Calculations on AlScIn₂O₆ in Cm, no. 8 (uniaxially strained by -1% along [100]) with GGA-PBE yield a theoretical band gap Eg of 2.23 eV.
With HSE06, we obtain for VTiO₄ in Pmn2₁, no. 31 a theoretical band gap Eg of 2.37 eV.
Calculations on thallium tetrafluoroaluminate in I4/mcm, no. 140 (ε_biax = +0.75% in the (110) plane) with HSE06@PBE yield a theoretical band gap Eg of 5.30 eV.
Calculations on Cd₂RbAsS in I-4m2, no. 119 with mBJ yield a theoretical band gap Eg of 0.84 eV.
Calculations on ordered CsTa₀.₅Nb₀.₅O₃ in Fm-3m, no. 225 with GW (G0W0@PBE) yield a theoretical band gap Eg of 2.27 eV.
With rVV10, we obtain for SnMgS2 in P4mm (at 2 GPa) a theoretical band gap Eg of 0.24 eV.
With LDA, we obtain for Cu₄AgRh in Cm, no. 8 a theoretical band gap Eg of 0.00 eV.
Calculations on Ge₆SeTe₅ in Cm, no. 8 (ε_biax = -1% in the (001) plane) with HSE06@PBE yield a theoretical band gap Eg of 0.70 eV.
When Si (diamond structure, Fd-3m) at ambient pressure is measured, the band gap is 1.12 eV. With LDA, we obtain for diamond cubic Si in Fd-3m (at 3 GPa) a theoretical band gap Eg of 0.59 eV.
Calculations on MgCdSn2O6 in R3 (+1% biaxial strain in the (0001) plane, other dimensions held) with HSE06@PBE yield a theoretical band gap Eg of 3.19 eV.
Calculations on TaTiC₂ in P2/m, no. 10 with r²SCAN yield a theoretical band gap Eg of 0.00 eV.
Calculations on Ge2Sn2Se3S in I4/mmm (at 1 GPa) with HSEsol (remark: doubtful: the step to a band edge, which was taken from another method's bands, may not hold here) yield a theoretical band gap Eg of 0.00 eV.
Calculations on W3MoSe8 in Pmm2 with LDA yield a theoretical band gap Eg of 0.93 eV.
Calculations on SnCs₄S₄ in P-43m, no. 215 (uniaxially strained by -0.75% along [110]) with HSE06@PBE yield a theoretical band gap Eg of 3.21 eV.
With PBE0@PBE, we obtain for ZrGa₂SrO₆ in R32, no. 155 a theoretical band gap Eg of 5.85 eV.
With HSE06, we obtain for PbSb2Te4 in R-3m a theoretical band gap Eg of 0.43 eV.
In experiments on GeO2 (rutile, P42/mnm), the band gap is 4.68 eV. With HSE06@PBE, we obtain for GeO2 in P6322 a theoretical band gap Eg of 4.95 eV.
Calculations on Cu₂InKO₄ in Amm2, no. 38 with GGA-PBE yield a theoretical band gap Eg of 0.00 eV.
With HSE06, we obtain for NiSb2F12 in P-1 a theoretical band gap Eg of 5.70 eV.
With HSEsol, we obtain for La2PtTiS6 in Fm-3m a theoretical band gap Eg of 0.00 eV.
Calculations on ordered Sc₀.₅In₀.₅N in R-3m, no. 166 (ε_biax = +1.5% in the (0001) plane) with GW (G0W0@PBE) yield a theoretical band gap Eg of 2.77 eV.
Measurements on Mg0.5Zn0.5O (alloy) find a band gap of 4.5 eV (film, metastable solid solution). Calculations on ordered Mg₀.₅Zn₀.₅O in R-3m, no. 166 with SCAN yield a theoretical band gap Eg of 3.30 eV.
With GGA-PBEsol, we obtain for TiCdN₂ in R-3m, no. 166 (ε_biax = +1.6% in the (0001) plane) a theoretical band gap Eg of 0.87 eV.
Calculations on In₂CaSi₂ in P4mm, no. 99 (ε_biax = +2% in the (001) plane) with PBE+D3 yield a theoretical band gap Eg of 0.00 eV.
With HSE06@PBE, we obtain for Ge5HfN8 in I-4 a theoretical band gap Eg of 2.76 eV.
With GGA-PBEsol, we obtain for Bi₂Sr₂O₅ in P2₁/c, no. 14 a theoretical band gap Eg of 1.87 eV.
Calculations on Ni₈PtMn₃ in P4/mmm, no. 123 (ε_biax = +2.4% in the (001) plane) with GGA-PBE yield a theoretical band gap Eg of 0.00 eV.
With revPBE, we obtain for NbTa2C3 in P-3m1 a theoretical band gap Eg of 0.00 eV.
Experiment gives unstrained WSe2 (P63/mmc) a band gap of 1.2 eV (indirect). Calculations on 2H-tungsten diselenide (ε_biax = -0.5% in the (0001) plane) with GW (G0W0@LDA) (remark: doubtful) yield a theoretical band gap Eg of 1.03 eV.
When unstrained Si3N4 (P31c) is measured, the optical gap is 5.6 eV (powder, diffuse reflectance edge). With HSE06@PBE, we obtain for α-silicon nitride in P31c, no. 159 ((0001) biaxial strain, ε∥ = -2.25%, ε⊥ = 0) a theoretical band gap Eg of 6.44 eV.
Calculations on SnGeSi4 in Imm2 with GW (G0W0@PBEsol) yield a theoretical band gap Eg of 0.73 eV.
With GGA-PBE, we obtain for In2GaAlS6 in P-6m2 a theoretical band gap Eg of 0.40 eV.